Computed values

| compound | space group | system | method | remark | ion-clamped dielectric constant | experiment |
|---|---|---|---|---|---|---|
| rutile SnO2 | - | based on the r2SCAN crystal structure | r2SCAN with independent particles and r2SCAN's gap | - | 4.07 | electronic permittivity 4.05 (average over crystal directions) |
| seligmannite PbCuAsS3 | - | based on the r2SCAN crystal structure | r2SCAN with independent particles and HSE06's gap | - | 7.91 | - |
| chalcopyrite ZnSnP2 | I-42d | on the r2SCAN structure | r2SCAN with spin-orbit coupling | by independent particles and with the shift to HSE06's gap | 9.89 | electronic permittivity 8.08 (chalcopyrite, 300 K) |
| orthorhombic Sb2Se3 | - | - | PBEsol | - | 21.4 | electronic permittivity 15.1 (Sb2S3 type, single crystal, along c, 90 K, infrared reflectivity) |
| delafossite CuAlO2 | R-3m | - | r2SCAN+D3 | - | 5.28 | electronic permittivity 5.1 (single crystal, in the basal plane, fit to refractive-index dispersion from interference fringes) |
| NaCl-type CsF | - | - | HSE06 | - | 2.18 | electronic permittivity 2.2 |
| monoclinic Ca2InNbO6 | P2_1/c | - | PBE | - | 4.81 | - |
| ZnAl2O4 spinel | Fd-3m | - | RPBE | - | 3.49 | - |
| trigonal Ca3Ga3TaSi2O14 | P321 | - | r2SCAN | - | 3.27 | - |